With r2SCAN, we obtain for face-centered cubic cobalt an elastic constant C12 of 170.7 GPa, an elastic constant C44 of 159.8 GPa, a highest spin moment of any atom of 1.909 μB, a VRH Poisson's ratio of 0.285, a longitudinal sound velocity vl (polycrystalline) of 6.190 km s⁻¹ and a transverse acoustic velocity vT in polycrystalline form of 3.395 km s⁻¹. When Co (Fm-3m) is measured, the C12 is 160 GPa (298 K), the C44 is 92 GPa (298 K) and the Poisson's ratio is 0.337 (β (fcc), 298 K). When Co (P63/mmc) is measured, the longitudinal speed of sound is 5.88 km/s (293 K) and the transverse speed of sound is 3.04 km/s (polycrystal). When Co (cubic close-packed (fcc), nanocrystalline, Fm-3m) is measured, the ordered moment is 1.8 μB (film, 21.6 nm, for Co, 300 K, SQUID magnetometry).
Calculations on Ni (nickel) with LDA yield an elastic constant C12 of 215.1 GPa, an elastic constant C44 of 159.9 GPa, a highest spin moment of any atom of 0.569 μB, a VRH Poisson's ratio of 0.309, a longitudinal sound velocity vl (polycrystalline) of 6.504 km s⁻¹ and a transverse acoustic velocity vT in polycrystalline form of 3.417 km s⁻¹. In experiments on it, the C12 is 147 GPa (cubic, single crystal, 298 K), the C44 is 122 GPa (fcc, single crystal), the ordered moment is 0.6 μB (for Ni, reduced to saturation at 0 K), the Poisson's ratio is 0.32 (fcc, polycrystal), the longitudinal speed of sound is 6.04 km/s (polycrystal, 295 K) and the transverse speed of sound is 3078 m/s (293 K, unmagnetized, hard).
Calculations on Fe3Ta in Fm-3m with WC yield an elastic constant C12 of 192.6 GPa, an elastic constant C44 of 111.4 GPa, a highest spin moment of any atom of 2.523 μB, a VRH Poisson's ratio of 0.334, a longitudinal sound velocity vl (polycrystalline) of 5.477 km s⁻¹ and a transverse acoustic velocity vT in polycrystalline form of 2.734 km s⁻¹.
With PBE, we obtain for L12 FePd3 an elastic constant C12 of 141.2 GPa, an elastic constant C44 of 93.35 GPa, a highest spin moment of any atom of 3.297 μB, a VRH Poisson's ratio of 0.324, a longitudinal sound velocity vl (polycrystalline) of 4.946 km s⁻¹ and a transverse acoustic velocity vT in polycrystalline form of 2.526 km s⁻¹. In experiments on it, the C44 is 90 GPa (L12 ordered (Cu3Au type), 80 K) and the ordered moment is 3 μB (for Fe, neutron diffraction).
With LDA, we obtain for bcc iron an elastic constant C12 of 196.3 GPa, an elastic constant C44 of 154.3 GPa, a highest spin moment of any atom of 1.990 μB, a VRH Poisson's ratio of 0.295, a longitudinal sound velocity vl (polycrystalline) of 6.789 km s⁻¹ and a transverse acoustic velocity vT in polycrystalline form of 3.662 km s⁻¹. Experiment gives it a C12 of 141 GPa (α, single crystal), a C44 of 116 GPa (bcc, 250 K), an ordered moment of 2.2 μB (bcc, for Fe, 0 K, neutron diffraction), a Poisson's ratio of 0.28 (α, 293 K), a longitudinal speed of sound of 5920 m/s, or 5.92 km/s (acoustic wave velocities) and a transverse speed of sound of 3.25 km/s (298 K, isotropic average from elastic moduli).
Calculations on VMn2Sn in Fm-3m with PBEsol yield an elastic constant C12 of 161.8 GPa, an elastic constant C44 of 108.7 GPa, a highest spin moment of any atom of 0.739 μB, a VRH Poisson's ratio of 0.307, a longitudinal sound velocity vl (polycrystalline) of 6.188 km s⁻¹ and a transverse acoustic velocity vT in polycrystalline form of 3.268 km s⁻¹.
With r2SCAN, we obtain for HfMn2V in Fm-3m (remark: doubtful) an elastic constant C12 of 55.28 GPa, an elastic constant C44 of 38.64 GPa, a highest spin moment of any atom of 3.054 μB, a VRH Poisson's ratio of 0.302, a longitudinal sound velocity vl (polycrystalline) of 3.614 km s⁻¹ and a transverse acoustic velocity vT in polycrystalline form of 1.925 km s⁻¹.
With PBE, we obtain for Ni2MnSi in Fm-3m an elastic constant C12 of 179.0 GPa, an elastic constant C44 of 68.52 GPa, a highest spin moment of any atom of 3.316 μB and a VRH Poisson's ratio of 0.436.
Calculations on VPtSi in F-43m with PBEsol yield an elastic constant C12 of 168.2 GPa, an elastic constant C44 of 73.36 GPa, a highest spin moment of any atom of 1.004 μB, a VRH Poisson's ratio of 0.375, a longitudinal sound velocity vl (polycrystalline) of 5.192 km s⁻¹ and a transverse acoustic velocity vT in polycrystalline form of 2.323 km s⁻¹.
Calculations on VSe in Fm-3m with WC (remark: not the ground state) yield an elastic constant C12 of 29.76 GPa, an elastic constant C44 of 3.79 GPa, a highest spin moment of any atom of 2.356 μB and a VRH Poisson's ratio of 0.388.
With PBE, we obtain for L12 Fe3Pt in Pm-3m an elastic constant C12 of 168.7 GPa, an elastic constant C44 of 63.57 GPa, a highest spin moment of any atom of 2.719 μB and a VRH Poisson's ratio of 0.420. Experimentally, it has an ordered moment of 2.7 μB (Cu3Au type, for Fe, 4.2 K, atomically ordered).
With r2SCAN, we obtain for B2 FeRh in Pm-3m an elastic constant C12 of 175.7 GPa, an elastic constant C44 of 107.4 GPa, a highest spin moment of any atom of 3.382 μB, a VRH Poisson's ratio of 0.324, a longitudinal sound velocity vl (polycrystalline) of 5.827 km s⁻¹ and a transverse acoustic velocity vT in polycrystalline form of 2.973 km s⁻¹. Experimentally, it has an ordered moment of 3.17 μB (CsCl type, for Fe, ferromagnetic state above 320 K, near-equiatomic).
Calculations on ZnNi3 in Pm-3m with PBEsol yield an elastic constant C12 of 175.6 GPa, an elastic constant C44 of 121.5 GPa, a highest spin moment of any atom of 0.453 μB, a VRH Poisson's ratio of 0.332, a longitudinal sound velocity vl (polycrystalline) of 5.719 km s⁻¹ and a transverse acoustic velocity vT in polycrystalline form of 2.866 km s⁻¹.
Calculations on L10 CoPt in P4/mmm with PBEsol yield an elastic constant C12 of 113.1 GPa, an elastic constant C13 of 183.8 GPa, an elastic constant C33 of 349.0 GPa, an elastic constant C44 of 150.6 GPa, a highest spin moment of any atom of 1.827 μB and a VRH Poisson's ratio of 0.287. In the lab, it shows an ordered moment of 1.7 μB (for Co, on a powder).
With PBEsol, we obtain for rock-salt chromium nitride in Fm-3m (remark: not the ground state) an elastic constant C12 of 105.8 GPa, an elastic constant C44 of 68.91 GPa, a highest spin moment of any atom of 1.737 μB, a VRH Poisson's ratio of 0.303, a longitudinal sound velocity vl (polycrystalline) of 7.364 km s⁻¹ and a transverse acoustic velocity vT in polycrystalline form of 3.917 km s⁻¹. Measurements on it find an ordered moment of 2.4 μB (for Cr, in the orthorhombic phase below the Néel point, by neutron diffraction). Measurements on CrN (Fm-3m) find a Poisson's ratio of 0.22 (film).
Calculations on CoHfSi in F-43m with PBEsol yield an elastic constant C12 of 116.5 GPa, an elastic constant C44 of 38.34 GPa, a highest spin moment of any atom of 0.422 μB, a direction-averaged Drude plasma frequency of 3.058 eV, a bulk resistivity × MFP, directional mean of 11.14 10⁻¹⁶ Ω m² and a VRH Poisson's ratio of 0.363.
Calculations on NiPd in P-3m1 with PBE yield an elastic constant C12 of 140.9 GPa, an elastic constant C13 of 128.9 GPa, an elastic constant C33 of 267.7 GPa, an elastic constant C44 of 40.15 GPa, a highest spin moment of any atom of 0.808 μB and a direction-averaged Drude plasma frequency of 5.612 eV.
With PBEsol, we obtain for cubic ZrO2 in Fm-3m (remark: doubtful) an elastic constant C12 of 107.2 GPa, a VRH Poisson's ratio of 0.311 and a longitudinal sound velocity vl (polycrystalline) of 7.989 km s⁻¹. Experiment gives ZrO2 (Fm-3m) a C12 of 110 GPa (cubic, single crystal, Y2O3-stabilised, 4-20 wt% Y2O3) and a Poisson's ratio of 0.31 (cubic, 298 K). Experiment gives ZrO2 (phase not stated) a longitudinal speed of sound of 7020 m/s (ceramic, sample density 5.70 g/cm3).
With PBE, we obtain for L12 Cu3Fe (remark: not the ground state) an elastic constant C12 of 129.7 GPa, an elastic constant C44 of 41.76 GPa, a highest spin moment of any atom of 2.613 μB, a VRH Poisson's ratio of 0.413, a longitudinal sound velocity vl (polycrystalline) of 4.535 km s⁻¹ and a transverse acoustic velocity vT in polycrystalline form of 1.747 km s⁻¹.
With PBEsol, we obtain for Fe3Sb in Pm-3m an elastic constant C12 of 114.5 GPa, an elastic constant C44 of 73.90 GPa, a highest spin moment of any atom of 2.347 μB, a VRH Poisson's ratio of 0.342, a longitudinal sound velocity vl (polycrystalline) of 4.592 km s⁻¹ and a transverse acoustic velocity vT in polycrystalline form of 2.251 km s⁻¹.
With rVV10, we obtain for beta-MnAu (remark: not the ground state) an elastic constant C12 of 103.7 GPa, an elastic constant C44 of 60.27 GPa, a highest spin moment of any atom of 3.885 μB, a VRH Poisson's ratio of 0.370, a longitudinal sound velocity vl (polycrystalline) of 3.521 km s⁻¹ and a transverse acoustic velocity vT in polycrystalline form of 1.600 km s⁻¹. In experiments on MnAu (distorted CsCl type, P4/mmm), the ordered moment is 3.5 μB (for Mn).
With rev-vdW-DF2, we obtain for CoI2 (cobalt(II) iodide) in P-3m1 an elastic constant C12 of 35.30 GPa, an elastic constant C13 of 14.51 GPa, an elastic constant C33 of 25.78 GPa, an elastic constant C44 of 6.90 GPa, a highest spin moment of any atom of 0.909 μB and a VRH Poisson's ratio of 0.302.
Calculations on FeMn in Pm-3m with PBE yield an elastic constant C12 of 194.5 GPa, an elastic constant C44 of 156.6 GPa, a highest spin moment of any atom of 1.642 μB, a VRH Poisson's ratio of 0.313, a longitudinal sound velocity vl (polycrystalline) of 6.538 km s⁻¹ and a transverse acoustic velocity vT in polycrystalline form of 3.413 km s⁻¹.
With PBEsol, we obtain for L12 GaFe3 in Pm-3m an elastic constant C12 of 175.3 GPa, an elastic constant C44 of 134.8 GPa, a highest spin moment of any atom of 2.303 μB and a VRH Poisson's ratio of 0.344. Experimentally, GaFe3 (Fm-3m) has an ordered moment of 2.18 μB (for Fe, 298 K, site D).
With PBEsol, we obtain for MnHf in Pm-3m (remark: doubtful) an elastic constant C12 of 106.6 GPa, a VRH Poisson's ratio of 0.318 and a longitudinal sound velocity vl (polycrystalline) of 4.578 km s⁻¹.
Calculations on L10 FeNi with r2SCAN yield an elastic constant C12 of 71.37 GPa, an elastic constant C13 of 151.5 GPa, an elastic constant C33 of 294.3 GPa, an elastic constant C44 of 114.0 GPa, a highest spin moment of any atom of 2.909 μB and a VRH Poisson's ratio of 0.320. In experiments on Fe0.5Ni0.5 (alloy, Fm-3m), the ordered moment is 2.54 μB (single crystal, for Fe, 300 K, disordered, neutron scattering).